DFT (r2SCAN) run on B2NP [Cmm2] finished: electron effective mass = 0.42 m0
DFT-PBEsol run on Sc5In2N7 [Immm], -1.6% [100] uniaxial strain finished: strain energy = 3.586 meV per atom, uniaxial stress σ (positive in tension) = -6.058 GPa
MS2 run on ordered Hg0.5Mg0.5Se [P3m1], ordered, space group P3m1, 38% unlike pairs (remark: doubtful: it includes the strain energy of another functional's geometry) finished: total-energy difference E − E(ordered P63mc) = -2.739 meV per atom
DFT-PBE run on ordered PdGe0.5Si0.5 [Pmn21], -0.75% [001] uniaxial strain finished: mean atomic volume = 15.8 Å³ per atom
PBE0@PBE run on In2AlP3 [I-4m2] finished: calculated bandgap energy = 2.76 eV
PET-OMat-S (machine-learned potential) run on AlCo6P4 [P-6m2] finished: lowest q = 0 optical phonon frequency ν_opt (minus sign if imaginary) = 130.2 cm-1
DFT-PBE run on low cristobalite (silica), -1.5% [001] uniaxial strain finished: mean atomic volume = 15.1 Å³ per atom; vs measured: unstrained SiO2 (P41212): volume = 14.27 Å³/atom (diffraction)
WC run on HfW3C2 [P63/mmc], -2% biaxial strain in the (0001) plane finished: density of states N(E) averaged over approximately E_F ± 0.4 eV = 0.681 states/eV per atom, strain energy = 14.83 meV per atom, average of the two in-plane principal stresses (tension taken as positive) = -9.387 GPa
PET-OMAD-S (machine-learned potential) run on Ag11CuSn4 [Fmm2], -1.5% (010) biaxial strain finished: strain energy = 2.746 meV per atom, average of the two in-plane principal stresses (tension taken as positive) = -1.572 GPa
revPBE run on ordered Ge0.25Si0.75 [P3m1] finished: hole conductivity effective mass (directional harmonic mean) = 0.192 m0
GLLB-SC run on CaC2-type barium peroxide, +2% [100] uniaxial strain finished: hole conductivity effective mass (directional harmonic mean) = 4.365 m0
PET-MAD-S 1.6+D3(BJ) (machine-learned potential) run on InGaSSe [P-3m1], +3.6% biaxial strain in the (0001) plane finished: lowest q = 0 optical phonon frequency ν_opt (minus sign if imaginary) = 22.14 cm-1
SevenNet-l3i5 (machine-learned potential) run on ZnSnSeTe [R3m] (remark: doubtful: it relaxed to a cell whose proportions differ from the given one's by over 8%) finished: c11 = 21.61 GPa, c12 = 45.21 GPa, c13 = 3.12 GPa, c33 = 12.46 GPa, c44 = -13.51 GPa
HSE06@PBE run on ordered WS0.75Se1.25 [P3m1], +1% (0001) biaxial strain finished: calculated lowest direct band-gap energy E_dir = 1.265 eV
DFT-PBEsol run on LiNiOS [R3m], P = 4 GPa finished: mean atomic volume = 10.5 Å³ per atom
SevenNet-0 (machine-learned potential) run on ordered Sc0.5In0.5N [R-3m] finished: heat of formation = -0.84 eV atom⁻¹
vdW-DF-C09 run on ScAl2 [Fd-3m], in the ScCo2 lattice finished: density of states N(E) averaged over approximately E_F ± 0.2 eV = 0.578 states/eV per atom
r2SCAN+D3(BJ)-ATM run on ZrPtS4 [P2/c], P = 1 GPa finished: electron effective mass = 1.02 m0
DFT-PBEsol run on Zr2PdPtGeSi [Pmm2] finished: hole conductivity effective mass (directional harmonic mean) = 0.502 m0
CHGNet 0.3.0 (machine-learned potential) run on MgPb2TeO6 [Fm-3m], +1% biaxial strain in the (001) plane finished: mean atomic volume = 13.3 Å³ per atom; vs measured: unstrained MgPb2TeO6 (Fm-3m): volume = 12.79 Å³/atom (diffraction)
GLLB-SC run on ScCu2InO4 [P-3m1], -2% uniaxial strain along [1-100] (remark: doubtful) finished: hole conductivity effective mass (directional harmonic mean) = 2.008 m0
DFT-PBEsol run on LaBiAl2O6 [R32], [1-100], [0001] shear strain component = +2.25% (remark: doubtful: the cells may differ in a second way, such as a distortion that only some of them made, so their differences needn't come from the stated change) finished: average nearest-neighbor distance = 1.999 Å
hybrid DFT (HSE06) run on LiBiCr4O8 [Imm2] finished: calculated bandgap energy = 3.19 eV
MACE-MPA-0 (machine-learned potential) run on InScO3 [P3m1], +2.4% (11-20) biaxial strain finished: mean atomic volume = 12.6 Å³ per atom